According to r2SCAN, tetragonal CaCrMnP2 (space group No. 119) (remark: doubtful: it relaxed to a cell whose proportions differ from the given one's by over 8%) has a formation energy per atom of -0.78 eV per atom.

At the LDA level, trigonal PbCdS2 (space group No. 156) shows a calculated smallest direct gap of 1.328 eV.

According to PET-OMAD-S (machine-learned potential), tetragonal CaAgPtGe2 (space group No. 119) has a K0 of 93 GPa.

At the PBEsol level, MgHg3ZnS5 (space group R3m) shows an average volume per atom of 23.5 Å^3/atom.

At the r2SCAN level, ZrGeO4 (space group I41/a) (+1.6% biaxial strain in the (100) plane, other dimensions held) (remark: without LO-TO splitting) shows an ω_max(Γ) of 767 cm⁻¹. When unstrained ZrGeO4 (I41/a) is measured, the highest zone-centre phonon is 802 cm⁻¹ (powder, Raman spectroscopy).

According to HSE03, HfTi3CN3 (space group Pm-3m) has a D(E) averaged from about 0.2 eV below to about 0.2 eV above EF of 0.317 states/eV per atom, a Voigt–Reuss–Hill shear modulus of 197.7 GPa, an isotropic Young's modulus in the Voigt–Reuss–Hill (VRH) scheme of 484.0 GPa, a c11 of 580.9 GPa, a c12 of 147.5 GPa and a c44 of 186.0 GPa.

At the HSE06 level, tetragonal Rb2NaLiS2 (space group No. 115) (with the lattice vectors of K2NaLiS2) shows a calculated smallest direct gap of 4.230 eV.

At the PBEsol level, hcp Co (space group P63/mmc) (+2% uniaxial strain along [1-100], other dimensions held) (remark: doubtful) shows an average Fermi velocity of 3.418 10⁵ m/s.